1. NbAlO4 (space group Pbcn, #60), ε_biax = +1.2% in the (001) plane: PBE0 computed smallest direct gap 5.101 eV
2. BiNaO3 (space group R3c, #161): GW (G₀W₀@PBEsol) computed smallest direct gap 1.440 eV
3. InGa3Se2S2 (space group P3m1), -1.5% biaxial strain in the (0001) plane: PBE0 computed smallest direct gap 2.859 eV
4. Ti2ZrHfO8 (space group Pm, #6): DFT-PBE computed smallest direct gap 3.487 eV
5. BScN2 (space group P-4m2, #115): DFT-HSE06 computed smallest direct gap 2.042 eV
6. Sc3GaAlN5 (space group I4mm): PBE0 computed smallest direct gap 2.145 eV
7. CuInSSe (space group I212121), -4.5% biaxial strain in the (001) plane, other dimensions held: DFT (LDA) (remark: doubtful: the gap is so narrow that the bands may be crossed or inverted) computed smallest direct gap 0.069 eV [measured: unstrained CuInSSe (alloy, I-42d): band gap = 1.2 eV]
8. ordered KCl0.5Br0.5 (space group P4/mmm, #123): RPBE computed smallest direct gap 4.790 eV
9. chalcopyrite CuInSe2 (space group I-42d): DFT-r2SCAN (remark: doubtful: the gap is so narrow that the bands may be crossed or inverted) computed smallest direct gap 0.030 eV [measured: band gap = 1.05 eV (chalcopyrite, p-type)]
10. ZrGeO4 (space group I41/a): HSE06@PBE computed smallest direct gap 5.913 eV
11. half-Heusler TiPtGe (space group F-43m), +2.4% uniaxial strain along [001], other dimensions held: DFT-PBEsol computed smallest direct gap 1.708 eV
12. GaAlO3 (space group R3c), +2.4% biaxial strain in the (0001) plane, other dimensions held: DFT-PBE computed smallest direct gap 3.499 eV [measured: GaAlO3 (alloy, R-3c): band gap = 6.45 eV (film, XPS energy-loss onset)]
13. CdHgBe2S4 (space group P3m1), +1.5% uniaxial strain along [0001], other dimensions held: PBE+rVV10L computed smallest direct gap 0.675 eV
14. CrMoO6, sheet, +1% biaxial strain in its plane: DFT (LDA) computed smallest direct gap 1.436 eV
15. chalcopyrite GaCuS2: DFT-r2SCAN computed smallest direct gap 1.256 eV [measured: band gap = 2.38 eV (chalcopyrite, 298 K)]
16. cassiterite (SnO2), shear strain of +1.2% between the [001] and [100] directions: GLLB-SC computed smallest direct gap 3.021 eV [measured: SnO2 (P42/mnm): band gap = 3.6 eV (n-type)]
17. ordered CdSe0.5Te0.5 (space group P3m1, #156): GW (G₀W₀@PBEsol) computed smallest direct gap 0.771 eV
18. ilmenite-type MgSiO3, ε_biax = -1.5% in the (0001) plane: DFT-PBE computed smallest direct gap 6.559 eV [measured: unstrained MgSiO3 (enstatite, Pbca): band gap = 8.8 eV (300 K, normal-incidence specular reflectance)]
19. BiTaO4 (space group Cmmm): PBE0@PBE computed smallest direct gap 3.756 eV [measured: BiTaO4 (P-1): band gap = 3.06 eV (powder, UV-vis diffuse reflectance)]
20. Zn4MgSe3Te2 (space group R3m, #160), in the MgCd4Se3Te2 lattice: DFT-PBEsol computed smallest direct gap 0.217 eV
21. rock-salt SrO, ε_[001] = +2%, uniaxial: GW (G₀W₀@PBE) computed smallest direct gap 4.997 eV [measured: SrO (Fm-3m): smallest direct gap = 5.79 eV (at X, at an unstated temperature, by optical measurements, on a single crystal)]
22. GeS2 (space group P6222, #180): HSE06@PBE computed smallest direct gap 1.956 eV
23. NaSb (space group P21/c, #14): DFT-r2SCAN computed smallest direct gap 0.882 eV [measured: band gap = 0.82 eV]
24. ZnMg6O7 (space group R-3m, #166), ε_[0001] = -0.8%, uniaxial: DFT-PBE computed smallest direct gap 3.390 eV
25. ScYO3 (space group P3m1, #156): DFT-PBE computed smallest direct gap 3.912 eV
26. α-quartz SiO2 (space group P3221), -1% biaxial strain in the (0001) plane: RPBE computed smallest direct gap 5.963 eV [measured: unstrained SiO2 (P42/mnm): optical gap = 8.75 eV (single crystal, 290 K, optical absorption threshold)]
27. rutile PbO2: PW91 (remark: doubtful: the gap is so narrow that the bands may be crossed or inverted) computed smallest direct gap 0.092 eV
28. MoW2Si6 (space group C222, #21), ε_[100] = +1.5%, uniaxial: DFT-HSE06 computed smallest direct gap 1.003 eV
29. Cs2LiLuCl6 (space group R-3m): HSE06@PBE computed smallest direct gap 6.809 eV
30. 2H-SnS2 (space group P-3m1, #164), shear strain of +3% between the [11-20] and [1-100] directions: PBE0 computed smallest direct gap 3.162 eV [measured: unstrained SnS2 (CdI2 type (C6), P-3m1): smallest direct gap = 2.88 eV (direct transition, optical absorption)]
31. SrI2 (space group Fm-3m): HSE06@PBE computed smallest direct gap 4.042 eV
32. Bi4AsO4I (space group C2/m, #12): r2SCAN+D3(BJ) computed smallest direct gap 0.661 eV